First-principles data

Within r2SCAN, YPd$_{3}$Ga$_{2}$ (P6$_{3}$/mmc) is found to have a computed band-gap energy of 0.00 eV.

Zr2Co2In (P4/mbm) was studied in r2SCAN, where its degree of elongation of the equilibrium particle shape equals 1.01, its flatness of the Wulff construction equals 1, its largest {hkl} Wulff area fraction equals 35 %, its area-weighted mean surface energy from the Wulff construction equals 1.82 J m-2, its nanoparticle formation energy (size 5 nm) equals -0.099 eV atom⁻¹ and its equilibrium morphology sphericity equals 0.96.

BaAu$_{2}$GeSe$_{4}$ (C222$_{1}$) was studied in r²SCAN+rVV10, where its ΔH$_{f}$ equals -0.79 eV atom⁻¹.

Within r2SCAN, NiTi$_{2}$O$_{5}$ (Cmcm) is found to have a net magnetization of 0.00 Bohr magnetons per atom.

Cu$_{4}$Al$_{7}$GeO$_{16}$ (P2/m) was studied in r²SCAN+U, where its computed band-gap energy equals 0.00 eV.

CaAl$_{2}$Ge$_{2}$ (I4/mmm) was studied in r2SCAN, where its mean atomic volume equals 20.9 A^3/atom. When CaAl2Ge2 (P-3m1) is measured, the volume is 21.68 Å³/atom (293 K, diffraction).

Within r²SCANh, Sr$_{3}$PdSb$_{2}$ (Pnma) is found to have a computed minimum direct band gap of 0.79 eV, a computed E$_{gap}$ with SO coupling of 0.75 eV, a density of 5.29 g/cm3 and an energy relative to competing phases of -31 meV atom⁻¹.

Within r²SCAN+rVV10, against HSE06's band edges, Sn at the Se position in Cd$_{2}$TeSe (P$\bar{4}$m2) is found to have a donor transition level below the conduction band minimum of 0.92 eV, an acceptor transition level relative to the valence band maximum of 1.12 eV, an energy separation between the deepest defect level and the nearest band edge of 0.43 eV, a peak emission energy E$_{em}$ of the defect of 0.68 eV and a defect capture barrier E$_{b}$ (classical) of 0.48 eV.

the AgAlSnTe$_{4}$ (100) surface (I$\bar{4}$) was studied in r²SCAN+rVV10, where its electron affinity (semilocal DFT) equals 4.15 eV and its semilocal IP equals 4.94 eV.

FeCo$_{4}$Ga (C2/m) was studied in r2SCAN, where its highest magnetic moment on any atom equals 3.01 μ_B, its volume magnetization μ$_{0M}$ equals 1.67 T, its magnitude of the spin polarisation P at the Fermi energy equals 57 % and its energy change from FM to the most stable non-FM ordering equals 52 meV per magnetic atom.

Mo$_{2}$Si (I4/mcm) was studied in PBEsol, where its G equals 125 GPa and its elastic modulus (E) equals 323 GPa.

Within r2SCAN, SrPd$_{2}$Si$_{2}$ (I4/mmm) is found to have a ΔH$_{f}$ of -0.76 eV atom⁻¹.

Ba15CdZr4Ti12O48 (Cm) was studied in HSE06, where its computed E$_{gap}$ with SO coupling equals 4.15 eV, its density equals 6.04 g/cm3 and its energy relative to competing phases equals 14 meV atom⁻¹.

Within HSE06, cubic hafnium oxide is found to have a computed minimum direct band gap of 5.41 eV and a computed E$_{gap}$ with SO coupling of 5.42 eV. Measurements on HfO2 (monoclinic, P21/c) find a band gap of 5.7 eV. Measurements on HfO2 (phase not stated) find a smallest direct gap of 5.9 eV.

Ca26ZnO27 (Fm-3m) was studied in r²SCAN0, where its density equals 3.51 g/cm3.

Within r²SCANh, Ag$_{4}$In$_{3}$(AsSe$_{6}$O$_{24}$)(SeO$_{4}$)$_{2}$ (C2/m) is found to have a computed band-gap energy of 2.84 eV.

Within r²SCANh, In$_{8}$As$_{7}$P (F$\bar{4}$3m) is found to have a density of 5.49 g/cm3.

Within r2SCAN, the K$_{2}$Cd$_{2}$O$_{3}$ (001) surface (P2$_{1}$/c) is found to have a surface energy per unit area of 0.50 J m-2.

Within vdW-DF-cx, 1T-tantalum diselenide is found to have a density of 8.83 g/cm3, an energy relative to competing phases of 21 meV atom⁻¹ and a D(E$_{F}$) of 0.50 per eV per atom. Measurements on it find a density of 8.569 g/cm³ (1T).

Within r²SCAN+rVV10, In$_{2}$(N$_{2}$H$_{6}$)F$_{8}$·2H$_{2}$O (P$\bar{1}$) is found to have a net magnetization of 0.00 Bohr magnetons per atom.

Within HSE06, lead orthogermanate (Pb$_{2}$GeO$_{4}$) (P4$_{2}$/mbc) is found to have a computed band-gap energy of 2.85 eV.

L12 Pt$_{3}$Ga was studied in r2SCAN, where its ΔH$_{f}$ equals -0.46 eV atom⁻¹. Experimentally, Pt3Ga (Pm-3m) has a formation enthalpy of -165 kJ/mol (powder, direct synthesis calorimetry at 1373 K).

The (310) surface of Pr2CdSi2 (P4/mbm) was studied in r2SCAN, where its surface energy per unit area equals 1.14 J m-2.

the Sc$_{3}$Mg$_{2}$Pd$_{3}$ (10$\bar{1}$0) surface (P6$_{3}$/mcm) was studied in the study of adsorption in the RPA (on RPBE's orbitals and structures), where its energy of on-top CO relative to the most favourable alternative site in the random-phase approximation equals 0.04 eV.